Calculated properties

Within PBE, Al2TlCAs (space group P4mm) (remark: doubtful: it includes the strain energy of another functional's geometry) is found to have a formation enthalpy of 0.1 eV atom⁻¹.
Within PET-OMat-S (machine-learned potential), copper (Cu) (space group I4/mmm) (remark: doubtful: the cell is unstable against strain in DFT) is found to have an elastic modulus C11 of 129.9 GPa, an elastic modulus C12 of 159.4 GPa, an elastic modulus C13 of 139.3 GPa, an elastic modulus C33 of 162.1 GPa and an elastic modulus C44 of 90.46 GPa.
Within LDA, SnPb3Se4 (space group Cmmm) is found to have a B_0 of 59 GPa.
monoclinic zirconium(IV) oxide (biaxially strained by +0.75% in the (001) plane) was studied in LDA, where its computed energy gap equals 3.5 eV. When unstrained ZrO2 (P21/c) is measured, the band gap is 5.5 eV.
Ruddlesden–Popper Sr3Ti2O7 (space group I4/mmm) was studied in SCAN, where its computed minimum direct band gap equals 2.607 eV.
Within LDA, niobium monophosphide (NbP) (space group I41md) is found to have a VRH shear modulus G of 117.0 GPa, an aggregate Young's modulus Y (VRH) of 296.3 GPa, an elastic modulus C11 of 359.3 GPa, an elastic modulus C12 of 175.1 GPa, an elastic modulus C13 of 142.5 GPa and an elastic modulus C33 of 283.8 GPa. Experiment gives NbP (I41md) a C11 of 350 GPa (tetragonal non-centrosymmetric, single crystal, 77 K, ultrasound pulse-echo) and a C33 of 280 GPa (tetragonal, 1.8 K, ultrasound pulse-echo with density).
Within LDA, zincblende gallium monoarsenide (biaxially strained by +2% in the (001) plane) is found to have a strain energy E_s of 6.409 meV per atom and an average in-plane normal stress (+ tensile, − compressive) of 2.260 GPa.
Within r²SCAN, CdNaBO3 (space group C2/c) is found to have a formation enthalpy of -2.0 eV atom⁻¹.
V2Ba3O7 (space group I4/mmm) was studied in PBE, where its mean atomic volume equals 14 Å³/atom.
Within PBE, Mn20V3C6 (space group Fm-3m) is found to have a mean atomic volume of 10 Å³/atom.
Within HSE06@PBE, ZnCdSe2 (space group P3m1) is found to have a computed minimum direct band gap of 1.579 eV. As measured, ZnCdSe2 (alloy, F-43m) has a band gap of 2.1 eV (experimental value quoted from Adachi's 2009 compilation).
face-centered cubic yttrium was studied in PET-MAD-S 1.6 (machine-learned potential), where its mean atomic volume equals 33 Å³/atom. Measurements on Y (P63/mmc) find a volume of 33.18 Å³/atom (diffraction).
HfTiS4 (space group P3m1) was studied in PBE+D3(BJ) (remark: doubtful: the gap is so narrow that the bands may be inverted), where its CBM effective mass equals 0.92 m_e.
Within EAM (force field), AlCu2Ni (space group F-43m) (remark: without LO-TO splitting) is found to have a highest phonon wavenumber at q = 0 (without LO–TO splitting) of 278 cm^-1.
calcium orthosilicate (Ca2SiO4) (space group P21/c) (uniaxial strain ∥ [100]: -3%) was studied in PBEsol, where its lattice parameter a equals 5.540 Å, its unit-cell parameter b equals 8.283 Å, its cell length c equals 9.155 Å, its theoretical density equals 3.082 g/cm3, its nearest-neighbor distance averaged over all atoms equals 1.822 Å and its minimum distance from Ca to its nearest neighbors equals 2.280 Å. Experimentally, Ca2SiO4 (P21/c) has a = 5.505, b = 6.752 Å (synchrotron powder XRD, on the paper's own axes). Experimentally, unstrained Ca2SiO4 (form I, monoclinic, P21/c) has a density of 3.27 g/cm³.
Within PBE, PdCs2I2F4 (space group C2/m) (remark: doubtful: the cell may not be fully relaxed) is found to have a lattice parameter a of 10.89 Å, a cell length c of 8.839 Å, a theoretical density of 4.044 g/cm3, a nearest-neighbor distance averaged over all atoms of 2.412 Å, a minimum distance from Pd to its nearest neighbors of 1.983 Å and a first-shell Pd bond distance (max.) of 1.983 Å.
Within mBJ+SOC, rock-salt SnS (space group Fm-3m) (remark: doubtful: the gap is so narrow that the bands may be crossed or inverted) is found to have a computed energy gap of 0.1 eV. As measured, SnS (Pnma) has a band gap of 1.1 eV.
MnCuRbS2 (space group I-4m2) was studied in PBEsol, where its maximum site-projected spin moment equals 4.003 μ_B.
NaGa3Al (space group P6/mmm) was studied in PET-MAD-S 1.6 (machine-learned potential), where its frequency of the lowest Γ-point optical mode (negative values denote imaginary frequencies) equals 60.13 cm^-1.
Within PW91, NiLa2SiO6 (space group P-1) is found to have a total magnetic moment per atom of 0.2 Bohr magnetons per atom.
Within PBEsol, Pb2TeS (space group Imma) is found to have a theoretical density of 8.338 g/cm3, a nearest-neighbor distance averaged over all atoms of 2.988 Å, a lattice parameter a of 7.487 Å, a unit-cell parameter b of 7.753 Å, a cell length c of 7.879 Å and a mean distance between the Pb site and its first-shell neighbors of 3.326 Å.
Hf2SiGe (space group Pmmm) was studied in MACE-MPA-0 (machine-learned potential), where its mean atomic volume equals 18 Å³/atom.
ZrLi2TeO6 (space group R3) was studied in revTPSS (remark: doubtful: it includes the strain energy of another functional's geometry), where its formation enthalpy equals -2.2 eV atom⁻¹.
Within PBEsol, Sn2GeSiO8 (space group C2) is found to have a frequency of the lowest Γ-point optical mode (negative values denote imaginary frequencies) of 63.54 cm^-1.
Within PBE, Co2NiAs2Cl2 (space group Cm) is found to have a mean atomic volume of 17 Å³/atom.
Within PBEsol, Mo2LaLiO8 (space group I-4) (at 8 GPa) is found to have a volume change of -9.042 %.
Within PBE, TiGeO4 (space group Cmmm) (biaxially strained by +2% in the (100) plane) (remark: without LO-TO splitting) is found to have a highest phonon wavenumber at q = 0 (without LO–TO splitting) of 737 cm^-1.
Within r²SCAN+rVV10, Al2TeSe (space group R3m) (remark: doubtful: it includes the strain energy of another functional's geometry) is found to have a formation enthalpy of -0.6 eV atom⁻¹.
orthorhombic sodium borofluoride was studied in PBEsol, where its lattice parameter a equals 6.863 Å, its unit-cell parameter b equals 6.193 Å, its cell length c equals 6.868 Å, its theoretical density equals 2.498 g/cm3, its nearest-neighbor distance averaged over all atoms equals 1.558 Å and its minimum distance from B to its nearest neighbors equals 1.404 Å. In experiments on it, a = 6.837, b = 6.262, c = 6.792 Å (diffraction, on the paper's own axes) and the density is 2.47 g/cm³ (293.15 K).
A nanosheet of Sb6SSe4Te4 was studied in LDA (remark: doubtful), where its conduction band minimum below the vacuum level equals 5.0 eV.
Within MACE-MPA-0+D3(BJ) (machine-learned potential), Hf2CaSrO6 (space group Cmmm) is found to have a mean atomic volume of 13 Å³/atom.
Al3GaN4 (space group P-4m2) was studied in HSE06@PBE, where its computed energy gap equals 4.5 eV. Experimentally, Al3GaN4 (alloy, P63mc) has a band gap of 5.2 eV (film, doped, 295 K, photoluminescence).